DFT results

La2SbP (P4/mmm) / TPSS / volume 31.4 Å³ per atom
zinc-blende AlP (F-43m), at 3 GPa / GGA-PBEsol / volume 19.8 Å³ per atom
SrAl2Si2 (P-3m1) / PET-OMAD-S (machine-learned potential) / volume 22.1 Å³ per atom
WC-type NbN, under 4.5 GPa pressure / AM05 / volume 10.5 Å³ per atom; vs experiment: NbN (P-6m2) at ambient pressure: volume 10.44 Å³/atom (diffraction)
fcc Al, ε_biax = -1% in the (110) plane / MEAM (force field) / volume 16.4 Å³ per atom; vs experiment: unstrained Al (Fm-3m): volume 16.60 Å³/atom (diffraction)
KTaSe3 (Pm-3m) / GGA-PBEsol / volume 25.8 Å³ per atom
hexagonal-diamond Ge (P63/mmc), initial structure: lonsdaleite / GGA-PBEsol / volume 22.8 Å³ per atom; vs experiment: Ge (Fd-3m): volume 22.63 Å³/atom (diffraction)
fluorite-type AuIn2, under 2 GPa pressure / GGA-PBEsol / volume 22.6 Å³ per atom; vs experiment: AuIn2 (Fm-3m) at ambient pressure: volume 22.91 Å³/atom (diffraction)
wurtzite ZnO (P63mc), ε_biax = +2.4% in the (0001) plane / rigid-ion Morse (force field) / volume 11.7 Å³ per atom; vs experiment: unstrained ZnO (P63mc): volume 11.80 Å³/atom (diffraction)
chalcopyrite MgGeP2 / PET-OMAD-S+D3(BJ) (machine-learned potential) / volume 21.3 Å³ per atom
alpha-CsCl (Pm-3m) / GGA-PBEsol / volume 33.7 Å³ per atom; vs experiment: volume 34.84 Å³/atom (diffraction)
BeZnS2 (P-4m2) / GGA-PBEsol / volume 16.5 Å³ per atom
B1 HfN / GGA-PBEsol / volume 11.3 Å³ per atom; vs experiment: volume 11.53 Å³/atom (diffraction)
antiperovskite Ni3CdN / MACE-MPA-0 (machine-learned potential) / volume 11.6 Å³ per atom; vs experiment: volume 11.40 Å³/atom (diffraction)
TiSnS4 (I-4) / GGA-PBEsol / volume 25.3 Å³ per atom
Cs2AgBiBr6 (Fm-3m) / r2SCAN meta-GGA / volume 36.5 Å³ per atom
L12 TiPd3 / r2SCAN meta-GGA / volume 14.8 Å³ per atom; vs experiment: volume 13.94 Å³/atom (diffraction)
rocksalt MgO / GGA-PBEsol / volume 9.4 Å³ per atom; vs experiment: volume 9.35 Å³/atom (300 K, diffraction)
BN (F-43m), uniaxial strain ∥ [001]: +3.6% / r2SCAN meta-GGA / volume 6.0 Å³ per atom; vs experiment: unstrained BN (F-43m): volume 5.91 Å³/atom (diffraction)
NbC (P63/mmc) / PET-MAD-S 1.6 (machine-learned potential) / volume 11.4 Å³ per atom; vs experiment: NbC (Fm-3m): volume 11.16 Å³/atom (diffraction)
Zr2HfN3 (P-3m1) / GGA-PBEsol / volume 11.7 Å³ per atom
hexagonal La2O3 (P-3m1), at 6 GPa / DFT-LDA / volume 14.9 Å³ per atom; vs experiment: La2O3 (Ia-3) at ambient pressure: volume 18.62 Å³/atom (diffraction)
Mg2Si (Fm-3m), uniaxial strain ∥ [001]: +3% / PET-OMat-S (machine-learned potential) / volume 21.9 Å³ per atom; vs experiment: unstrained Mg2Si (Fm-3m): volume 21.34 Å³/atom (diffraction)
HfNiSn half-Heusler / GGA-PBEsol / volume 18.3 Å³ per atom; vs experiment: volume 18.76 Å³/atom (diffraction)
KO3Br (R3m) / DFT-LDA / volume 15.2 Å³ per atom; vs experiment: volume 16.95 Å³/atom (diffraction)
CdGeN2 (R3m) / GGA-PBEsol / volume 13.5 Å³ per atom
Ni3Cu3Sn2 (P-6m2) / MACE-MPA-0 (machine-learned potential) / volume 13.6 Å³ per atom
B2 IrAl (Pm-3m), -1% biaxial strain in the (001) plane / GGA-PBEsol / volume 13.3 Å³ per atom
face-centered cubic Zr / r2SCAN meta-GGA / volume 23.4 Å³ per atom; vs experiment: Zr (Im-3m): volume 23.72 Å³/atom (diffraction)
CdCS3 (R-3c) / GGA-PBEsol / volume 19.6 Å³ per atom
NbTaMo (I4mm) / r2SCAN meta-GGA / volume 17.1 Å³ per atom
stishovite (SiO2) (P42/mnm) / r2SCAN meta-GGA / volume 7.8 Å³ per atom; vs experiment: volume 7.75 Å³/atom (diffraction)